Computed values

GaSe grown at 800 °C (anion share 1) with Be at a doping level of 10^17.55 cm⁻³ by VASP (PBEsol) -> base-10 logarithm of the hole concentration per cm³ 17.17, base-10 logarithm of the compensating charge per cubic centimeter 16.34, thermodynamic supersaturation -0.110 eV
Sm2Bi4O9 (space group P2) by r²SCAN -> mean atomic volume 17.4 Å³/atom
caesium hexafluoroantimonate (space group No. 148) by r2SCAN+rVV10 -> calculated density 4.47 g/cm3, decomposition energy (negative if stable) -98 meV atom⁻¹, cohesive energy of the solid 3.95 eV per atom
CH₄ adsorbate at the calcium center in the (001) surface of MgO by PBE-D3 -> distance from the adsorption site 3.02 Å
NdEuNi3As4 (space group P4mm) by r²SCAN -> mean atomic volume 17.9 Å³/atom
Ta₂AsSe₂ (space group No. 160) by r2SCAN+rVV10 -> net magnetic moment μ 0.00 μB per atom
LiEuPt₂P₂ (space group No. 164) by r²SCAN -> calculated density 10.00 g/cm3, decomposition energy (negative if stable) 54 meV atom⁻¹, cohesive energy of the solid 4.66 eV per atom, Fermi-level density of states 0.58 per eV per atom
GaAs, doped with 10^19.4 cm⁻³ Zn, grown at 900 °C with anion share 0.5 by our DFT code (r2SCAN) -> base-10 logarithm of the hole concentration per cm³ 19.40, E_A − E_V 0.0222 eV, common logarithm of the solubility per cubic centimeter 20.67, thermodynamic supersaturation -0.697 eV
LaNi₂Ge₂ (space group No. 139) by GGA-PBEsol -> net magnetic moment μ 0.00 μB per atom
TlBi(AsO₄)₂ (space group No. 5) by r2SCAN+rVV10 -> net magnetic moment μ 0.00 μB per atom
potassium tin trichloride (space group No. 62) by a fit to the RPA's screening (on r2SCAN's bands) -> screening wave vector 1.22 Å⁻¹
Sr₂Pt₂In(001) surface (space group No. 71) by GGA-PBE -> vacuum work function 2.13 eV
La₃CuSnS₇ (space group No. 173) by HSE -> calculated smallest direct band-gap energy E_g,dir 2.90 eV, calculated band gap with SOC 2.86 eV
lime (CaO) by r²SCAN -> optical dielectric constant calculated with r2SCAN 3.52; vs measured: electronic permittivity = 3.28 (NaCl type)
HfPtSn (space group No. 216) by r²SCAN -> formation energy per atom -1.08 eV per atom
ThSiO4 (space group I41/amd) by r2SCAN+rVV10 -> mean atomic volume 13.4 Å³/atom; vs measured: volume = 13.43 Å³/atom (diffraction)
Ba₂AuAl(102) surface (space group No. 11) by r²SCAN -> surface energy σ 0.55 J m⁻²
NpO₃F (space group No. 71) by r²SCAN -> net magnetic moment μ 0.00 μB per atom
Li₃BiS₄ (space group No. 194) by r2SCAN+rVV10 -> mean atomic volume 18.6 Å³/atom
CaNi4In (space group F-43m) by r²SCAN -> mean atomic volume 14.2 Å³/atom
four-coordinate vacancy with one Sn neighbor in the polar phase of HfO₂ at a relative chemical potential Δμ(O) of −3.9 eV by our DFT code (r2SCAN, Freysoldt) -> thermal ionization energy of the first trapped electron 2.62 eV, optical trap depth of the first electron 4.05 eV, U (correlation energy) -0.406 eV, binding energy E_bind 0.185 eV
La₂PO₂ (space group No. 2) by r²SCAN -> net magnetic moment μ 0.00 μB per atom
kappa-Co3AlC (space group Pm-3m) by r²SCAN -> formation energy per atom -0.10 eV per atom
α-scandium by GGA-PBE -> formation energy per atom 0.00 eV per atom